cubic SnTe
functional: HSEsol
calculated band gap: 0.00 eV
lab value: band gap 0.18 eV (rock salt)

monoclinic Co4NiSi10 [#12]
functional: PET-OMat-S (machine-learned potential)
volume: 12.8 Å³/atom

orthorhombic InGaAsP [#25]
functional: PET-OMat-S (machine-learned potential)
bulk modulus: 59 GPa

trigonal Sn2Ge3Si3 [#156], under 8 GPa
functional: GGA-PBEsol
volume: 22.0 Å³/atom

MnFeNi6 [P4/mmm], -0.8% biaxial strain in the (001) plane
functional: GGA-PBE
strain normal to the (001) plane: 0.860 %

KLaSn2O6 [P4/mmm], at 10 GPa
functional: HSE06@PBE
calculated band gap: 3.53 eV

orthorhombic Sr2Bi2O4BrCl [#38]
functional: GLLB-SC
calculated band gap: 5.60 eV

monoclinic Ge3Hf3N8 [#5]
functional: GGA-PBE
remark: doubtful: it includes the strain energy of another functional's geometry
formation energy: -0.69 eV/atom

tetragonal ScGaAlN3 [#107]
functional: GGA-PBEsol
formation energy: -1.16 eV/atom

rhombohedral Sc2InAlO6 [#146], +1% biaxial strain parallel to (0001)
functional: r²SCAN
strain normal to the (0001) plane: -0.861 %

orthorhombic MnVO4 [#65]
functional: LDA
net magnetic moment: 0.47 μB/atom

pyrochlore La2Ti2O7 [#227]
functional: HSE
calculated smallest direct gap: 4.363 eV
lab value: La2Ti2O7 (P21): optical gap 4.0 eV

Fe3Sn [Fm-3m]
functional: PET-OMat-S (machine-learned potential)
shear modulus (Hill average): 34.10 GPa
Young's modulus (Hill average): 91.73 GPa
elastic constant C11: 107.8 GPa
elastic constant C12: 93.91 GPa
elastic constant C44: 83.42 GPa
Poisson's ratio (Hill average): 0.345

tetragonal MoWO6 [#99], [100] axis strained uniaxially by +3%
functional: GGA-PBEsol
remark: doubtful
shortest distance from O to its first shell of neighbours: 1.704 Å

trigonal Zn2STe [#156]
functional: GGA-PBEsol
remark: without LO-TO splitting
highest zone-center phonon frequency: 299 cm-1

tetragonal HfMn4Al8 [#139]
functional: r²SCAN
calculated band gap: 0.00 eV